DFT results

formula, symmetry, system, functional, remark, mean atomic volume [Å^3/atom], lab value
ordered BiSbSe₁.₅Te₁.₅, R3m, +1% biaxial strain parallel to (0001), MACE-MPA-0+D3(BJ) (machine-learned potential), -, 30.3, -
rhombohedral barium titanium oxide, -, -3% biaxial strain parallel to (0001), PBEsol, -, 12.2, unstrained BaTiO3 (R3m): volume = 12.84 Å³/atom (diffraction)
SrPbTi₂O₆, I4mm, -0.75% uniaxial strain parallel to [100], PET-MAD-S 1.6+D3(BJ) (machine-learned potential), -, 12.1, -
SiGe₅, I-4m2, pressure: 3 GPa, Tersoff (force field), -, 21.4, -
IrRhCu₆, P-6m2, -, PBE, -, 12.7, -
L10 TiGa, -, -, MACE-MPA-0 (machine-learned potential), -, 15.7, -
Li₅NCl₂, R-3m, -, rSCAN, -, 13.5, -
K₂HI, P4/mmm, pressure: 1 GPa, PET-OMat-S (machine-learned potential), -, 30.2, -
strontium zirconium oxide, Pm-3m, pressure: 20 GPa, PET-OMat-S (machine-learned potential), -, 13.1, SrZrO3 (Pnma) at ambient pressure: volume = 13.79 Å³/atom (diffraction)
ordered Hf₀.₅Zr₀.₅O₂, P-4m2, -, LDA+U, -, 10.7, -
InGa2As2P, P3m1, -, PBE, -, 24.7, -
ordered Sc₀.₂₅Ga₀.₂₅Al₀.₅N, P3m1, +1.5% biaxial strain parallel to (0001), PET-MAD-S 1.6 (machine-learned potential), -, 11.8, -
Hf₃SiO₈, C2/m, -1% biaxial strain parallel to (010), PBE, -, 11.3, -
TiSnS₄, P-3m1, -, LDA, -, 19.7, -
VRhCd₂, Fm-3m, -, PBE, doubtful, 16.9, -
ordered Ba₀.₅Sr₀.₅TiO₃, P4/mmm, "P4/mmm site ordering, fraction of unlike pairs = 33%", PBEsol, "doubtful: the cells may differ in a second way, such as a distortion that only some of them made, so their differences needn't come from the stated change", 12.2, -
ordered Ba₀.₅Sr₀.₅Hf₀.₅Ti₀.₅O₃, Cm, -1% uniaxial strain parallel to [001], PET-MAD-S 1.6 (machine-learned potential), -, 13.2, -
Ba2GaFeO4F2, I4/mmm, -, CHGNet 0.3.0 (machine-learned potential), -, 13.6, -
ordered Ta₀.₅Nb₀.₅WS₄, P1, -1% biaxial strain parallel to (100), PBE+D3(BJ), doubtful: it relaxed to a cell whose proportions differ from the given one's by over 8%, 17.8, -
ordered Ga₀.₂₅Al₀.₇₅P₀.₂₅As₀.₇₅, Pm, -, LDA, -, 21.8, -
rutile hafnium dioxide, P4₂/mnm, -, PBE, -, 12.8, HfO2 (P21/c): volume = 11.53 Å³/atom (diffraction)
lead zirconium oxide, Cmcm, +1.6% uniaxial strain parallel to [100], PBEsol, -, 14.0, "unstrained PbZrO3 (Pbam): volume = 14.27 Å³/atom (100 K, diffraction)"
LiLuMn₃O₈, P3m1, -, PBE+U, -, 10.8, -
MnHg₂Te₃, Cm, -, PBE, -, 35.3, -